Simulation summary

We ran PET-OMat-S (machine-learned potential) on Cu4ScY3Si4 (C2/m) and found that its mean atomic volume is 17.9 Å³ per atom.

When SrCa2Zn3 (P4/mmm) is calculated with WC, the mean atomic volume is 25.1 Å³ per atom.

We ran r²SCAN+SOC on Cs2SeF2Cl4 (I4/mmm) (+2.25% uniaxial strain along [110]) and found that its mean atomic volume is 29.4 Å³ per atom.

We ran LDA on Cs3AgF4 (Immm) and found that its mean atomic volume is 21.9 Å³ per atom.

When MoTiGeC3 (P3m1) is calculated with HISS, the mean atomic volume is 12.3 Å³ per atom.

We ran HSE06 on CoAuNi (I4mm) (remark: doubtful: the cell isn't fully relaxed) and found that its mean atomic volume is 14.0 Å³ per atom.

When C15 Ir2Nd is calculated with HSE06, the mean atomic volume is 18.4 Å³ per atom. When Ir2Nd (Fd-3m) is measured, the volume is 18.33 Å³/atom (diffraction).

When Sc3S2 (R-3m) (+2.4% axial strain in the [0001] direction) is calculated with LDA, the mean atomic volume is 18.5 Å³ per atom.